Calculated properties

[DFT-HSE06] magnesium alanate (MgAl2H8), Pb_Al center in a sheet, 1/8 substitution (remark: doubtful): ionisation energy = 4.66 eV
[PBE+D3] In3Al2GaN6(010) surface [Cm], 14.9 Å thick layer: ionisation energy = 5.11 eV
[rVV10] MoPtS3Se [Pm], two-dimensional structure, 3L (remark: doubtful): ionisation energy = 5.56 eV
[DFT-r2SCAN] Sn2STe(010) surface [Cm], 8.5 Å thick layer: ionisation energy = 4.64 eV
[DFT-HSE06] RbTlSnF6 [P3m1], (11-20) surface, 9.3 Å film: ionisation energy = 8.67 eV
[HSE03] InGaSe2 [P-3m1], two-dimensional structure, 3L (remark: doubtful): ionisation energy = 5.90 eV
[DFT-r2SCAN] alpha-tungsten trioxide(100) surface [P4/ncc], 10.5 Å thick layer: ionisation energy = 8.99 eV
[r2SCAN+D3(BJ)] zinc thiogallate (ZnGa2S4) [R-3m], two-dimensional structure, thickness 1 layer: ionisation energy = 5.48 eV
[DFT (LDA)] r-boron nitride, two-dimensional structure, 4L (remark: doubtful): ionisation energy = 5.75 eV
[WC] zinc-blende SiGe(110) surface [F-43m], H-passivated thin film, t = 5.9 Å: ionisation energy = 4.68 eV
[DFT-HSE06] quartz (silica) [P3221], (0001) facet, 5.5 Å thick layer: ionisation energy = 9.45 eV [lab value: SiO2 (amorphous): ionisation energy 9.4 eV]
[DFT (LDA)] AlGaAs2(010) surface [Cm], 17.9 Å thick layer: ionisation energy = 5.28 eV
[DFT-r2SCAN] SrZnNF(100) surface [P4/nmm], 5.5 Å thick layer: ionisation energy = 3.50 eV
[SCAN] chalcopyrite zinc tin arsenide(110) surface, 10.3 Å thick layer: ionisation energy = 5.04 eV
[TPSS] SrZrO3 [Pnma], (100) surface, 8.7 Å film: ionisation energy = 5.79 eV
[DFT-PBEsol] Ge2SSe [Pmc21], two-dimensional structure, thickness 1 layer: ionisation energy = 4.75 eV [lab value: Ge2SSe (alloy, Pnma): ionisation energy 5.6 eV (XPS)]
[DFT (LDA)] MgZn2Se3 [P3m1], (11-20) surface, 8.1 Å film: ionisation energy = 5.91 eV
[DFT (LDA)] Sb2Se2Te [R3m], two-dimensional structure, 3L (remark: doubtful): ionisation energy = 4.42 eV
[DFT (LDA)] β-potassium bismuth sulfide(11-20) surface, 12.3 Å thick layer: ionisation energy = 4.66 eV
[DFT-r2SCAN] GeBi2Se4 [R3m], two-dimensional structure, thickness 1 layer (remark: doubtful): ionisation energy = 4.97 eV
[DFT (LDA)] vacancy-ordered double perovskite Rb2TiCl6 [Fm-3m], (111) surface, 22.8 Å film: ionisation energy = 6.79 eV
[PBE+D4] theta-alumina(100) surface, 17.4 Å thick layer: ionisation energy = 6.82 eV
[DFT-PBE] TiSnS4(110) surface [Imma], 5.1 Å thick layer: ionisation energy = 6.05 eV
[DFT-PBE] BiSbSTe2(010) surface [C2/m], 6.3 Å thick layer: ionisation energy = 4.64 eV
[DFT-PBEsol] wurtzite gallium phosphide(11-20) surface [P63mc], 7.7 Å thick layer: ionisation energy = 5.54 eV [lab value: GaP (F-43m): ionisation energy 6.01 eV]
[DFT-r2SCAN] Pb6SeS5(010) surface [C2/m], 12.8 Å thick layer: ionisation energy = 4.76 eV
[PBE0@PBE] Li2NbBiO6(11-20) surface [R-3], 7.9 Å thick layer: ionisation energy = 8.76 eV
[HSE03] BiSbSe2Te, two-dimensional structure (remark: doubtful): ionisation energy = 5.81 eV
[r2SCAN+D3(BJ)] gallium(II) sulfide (GaS) [R-3m], two-dimensional structure, 2L: ionisation energy = 6.17 eV [lab value: GaS (P63/mmc): ionisation energy 6.5 eV (ultraviolet photoemission in ultrahigh vacuum)]
[HSE06@PBE] lithium bismuthate (LiBiO3) [R-3c], (11-20) facet, 10.9 Å thick layer: ionisation energy = 8.70 eV
[PBE0@PBE] Cs2PtC2 [P-3m1], (11-20) surface, 8.6 Å film: ionisation energy = 3.21 eV
[PBE+D3] delafossite CuInO2 [R-3m], (11-20) surface, 5.0 Å film: ionisation energy = 4.67 eV